Simulation summary

MACE-MPA-0 (machine-learned potential) predicts that Ge₃Si₇ (space group I4̄m2, no. 119) has a lowest optical phonon at the zone centre (negative if imaginary) of 82.02 cm⁻¹. PET-OMAD-S (machine-learned potential) gives GeSi₃O₈ (space group P2/m, no. 10) a volume of 8 Å³ per atom. HISS+SOC gives TiTaCo₂Si₂ (space group Amm2, no. 38) a density of states within about 0.2 eV of the Fermi level of 0.306 states/eV per atom. HSE06 predicts that GaAlS₂Se (space group Cm, no. 8) has a calculated band gap of 2.9 eV. r²SCAN predicts that TaRuBi (space group F-43m) has a mean electron mass of 0.20 electron masses. When V (Im-3m) is measured, the volume is 13.88 Å³/atom (diffraction). vdW-DF3-opt2 predicts that V (space group Pm3̄n, no. 223) has a volume of 13 Å³ per atom. AM05 gives WRhO₄ (space group Cmmm, no. 65) (on the lattice of WCrO4) a density of states within about 0.4 eV of the Fermi level of 0.260 states/eV per atom. AM05 gives Sn₂Pb₂S₃Se (space group Cm, no. 8) a volume of 25 Å³ per atom. Experiment gives Cd2SnO4 (Pbam) a volume of 12.51 Å³/atom (diffraction). r2SCAN+rVV10 gives Cd2SnO4 (space group Pbam) a volume of 13 Å³ per atom. As measured, SiP (Cmc21) has a band gap of 1.71 eV. r2SCAN+rVV10 gives SiP (space group R3m, no. 160) a calculated smallest direct gap of 2.199 eV. As measured, BP (F-43m) has a smallest direct gap of 4.25 eV (film, photo- and electroreflectance). QSGW gives BP (space group R-3m) a calculated smallest direct gap of 3.385 eV. GGA-PBEsol predicts that CdHg2Te3 (space group Cmc21) (remark: without LO-TO splitting) has a top optical phonon of 149 cm⁻¹. r²SCAN predicts that Li₄MgZn₃As₄ (space group P4̄3m, no. 215) has a mean electron mass of 0.11 electron masses. HSE06 predicts that CuAl₂Se₄ (space group I4̄2m, no. 121) has an energy of formation of -0.7 eV per atom. HSE06 predicts that Ta4SnC2As (space group P-6m2) has a density of states within about 0.2 eV of the Fermi level of 0.311 states/eV per atom. r²SCAN gives ScTi2Nb3Mo3Ga3 (space group Cmm2) a density of 7.666 g/cm³, a mean distance to the nearest neighbour of 2.743 Å, a lattice constant a of 4.674 Å, a lattice constant b of 14.02 Å, a lattice constant c of 6.058 Å and a mean distance from Ti to its 14 nearest neighbours of 2.965 Å.